Computed values

## Mn2FeAl3 [P4/mmm], (101) surface, 5.4 Å film
PBEsol+SOC results
surface energy: 2.33 J/m²

## Sc$_{3}$BiTe$_{2}$ [I4/mmm]
HSE06 results
theoretical band gap: 0.00 eV

## RhCo2NiAg2 [P1]
PBEsol+DMFT results
theoretical band gap: 0.00 eV

## Pt$_{2}$Al$_{3}$ [C2/m]
HISS results
theoretical band gap: 0.00 eV

## Li$_{2}$MnBr$_{2}$Cl$_{2}$ [Pmm2]
r²SCAN results
theoretical band gap: 2.90 eV

## MgGa [P-6m2], substitutional Ge on the Ga site (GeGa), 1 of 18 replaced
PBEsol results
remark: doubtful
density of states within about 0.4 eV of the Fermi level: 0.354 states/eV per atom

## ZrIrIn$_{5}$ [P4/mmm], neutral Ir vacancy (VIr), 28-atom supercell, elemental reference states
LDA results
remark: doubtful: it includes the strain energy of another functional's geometry
formation energy: 1.07 eV

## V$_{3}$Cr$_{4}$ [R-3], substitutional Sn on the vanadium site (Sn$_{\mathrm{V}}$), 1 of 12 replaced
HISS results
remark: doubtful: this method may have relaxed the cell to another structure than the given one
density of states within about 0.4 eV of the Fermi level: 0.427 states/eV per atom

## TiMo$_{3}$Te$_{8}$ [Pmm2], neutral Te vacancy (VTe) (site 2 of 4), 24-atom supercell, elemental reference states
r²SCAN results
remark: doubtful: it includes the strain energy of another functional's geometry
formation energy: 2.95 eV

## ScIr$_{2}$Ga$_{4}$ [R-3m]
LAK results
density of states within about 0.4 eV of the Fermi level: 0.386 states/eV per atom

## Ba$_{2}$WO$_{5}$ [Pnma], substitutional Cu on the W site (CuW), 1 of 4 replaced
MS-B86bl results
theoretical widest gap near the Fermi level: 1.722 eV
theoretical gap between filled and empty levels: 0.371 eV
observed: undoped Ba2WO5 (Pnma): band gap 3.9 eV (powder, UV-vis diffuse reflectance)

## CoNi$_{4}$ [R-3m]
PBEsol results
transverse speed of sound in a polycrystal: 3.482 km/s
elastic Debye temperature: 530.1 K

## Nb$_{2}$AuC [R-3m], neutral Au vacancy (VAu), 28-atom supercell, elemental reference states
HSE06 results
remark: doubtful: it includes the strain energy of another functional's geometry
formation energy: 2.13 eV

## Zr2TiRe8Al [P3m1]
MACE-MPA-0 (machine-learned potential) results
volume: 16.8 Å³ per atom

## Sn$_{2}$CGe [Pmc2$_{1}$]
PBEsol results
volume: 21.4 Å³ per atom

## Ti$_{5}$Ni$_{4}$P$_{4}$ [P-1], neutral Ni antisite on the P site (NiP), simulation box of 26 atoms
r²SCAN results
density of states within about 0.4 eV of the Fermi level: 0.674 states/eV per atom

## Zr$_{2}$CuGe$_{4}$(001) [Cmcm], 5.6 Å thin film
PBEsol results
density of states within about 0.2 eV of the Fermi level: 0.538 states/eV per atom

## ordered In$_{0.8}$Ga$_{0.2}$P$_{0.2}$As$_{0.8}$(010) [Cm], 4.2 Å thin film
r2SCAN+rVV10 results
surface energy: 0.60 J/m²

## ordered Hf$_{0.6}$Ti$_{0.4}$S$_{0.8}$Se$_{1.2}$, isolated sheet
LDA results
electron affinity: 5.55 eV

## InAl2P2Sb [I-4m2]
PET-OMAD-S (machine-learned potential) results
formation energy: -0.26 eV per atom

## LaZnGa$_{3}$(001) [P2$_{1}$/m], 17.1 Å thin film
HISS results
density of states within about 0.2 eV of the Fermi level: 0.285 states/eV per atom

## Mn$_{2}$Ta$_{2}$O$_{7}$(010) [C2/m], 8.9 Å thin film
PBEsol results
remark: not the ground state
surface energy: 0.57 J/m²

## FeRhPd [P4/nmm]
LDA results
density of states within about 0.2 eV of the Fermi level: 1.147 states/eV per atom
spin polarisation near the Fermi level: 6.18 %
largest spin moment on one atom: 2.544 μB

## Hf$_{2}$TiS$_{2}$Se$_{4}$ [P-3m1]
r²SCAN results
remark: doubtful: the average over energy may be far from the value at the Fermi level itself, and can even change the other way
density of states within about 0.4 eV of the Fermi level: 0.206 states/eV per atom

## MoCrAs$_{3}$P [Cm]
PET-OMat-S (machine-learned potential) results
shear modulus (Hill average): 84.69 GPa
Young's modulus (Hill average): 207.2 GPa
highest zone-centre vibration of the computed cell: 365.1 cm⁻¹
energy of mixing from MoCrAs4 and MoCrP4 in the Cm structure: -4.692 meV/atom
Poisson's ratio (Hill average): 0.223
longitudinal speed of sound in a polycrystal: 5.754 km/s

## KCaBiI$_{6}$(11-20) [P312], 11.8 Å thin film
HSE06 results
ionization potential: 6.83 eV

## WRu$_{3}$Si$_{2}$ [P4/mmm]
HSE06 results
elastic constant C33: 524.2 GPa
elastic constant C44: 104.8 GPa
Poisson's ratio (Hill average): 0.306

## Ni$_{3}$In$_{7}$ [Im-3m]
HSEsol results
density of states within about 0.4 eV of the Fermi level: 0.202 states/eV per atom

## LuCo$_{3}$B$_{2}$ [P6/mmm], neutral Co vacancy (VCo), simulation box of 36 atoms
r²SCAN results
density of states within about 0.4 eV of the Fermi level: 0.509 states/eV per atom

## Ru$_{2}$Co$_{4}$NiPtAl$_{8}$ [I4/mmm]
PBEsol results
longitudinal speed of sound in a polycrystal: 6.630 km/s
transverse speed of sound in a polycrystal: 3.707 km/s
elastic Debye temperature: 532.8 K

## chalcopyrite CdSiAs$_{2}$, substitutional Ir on the Cd site (IrCd), 1 of 10 replaced
HSE06 results
theoretical widest gap near the Fermi level: 0.695 eV
theoretical gap between filled and empty levels: 0.000 eV
observed: undoped CdSiAs2 (I-42d): band gap 1.6 eV

## HPbOI [C2/m], neutral I vacancy, 32-atom cell
r2SCAN+rVV10 results
theoretical widest gap near the Fermi level: 2.272 eV
theoretical gap between filled and empty levels: 0.000 eV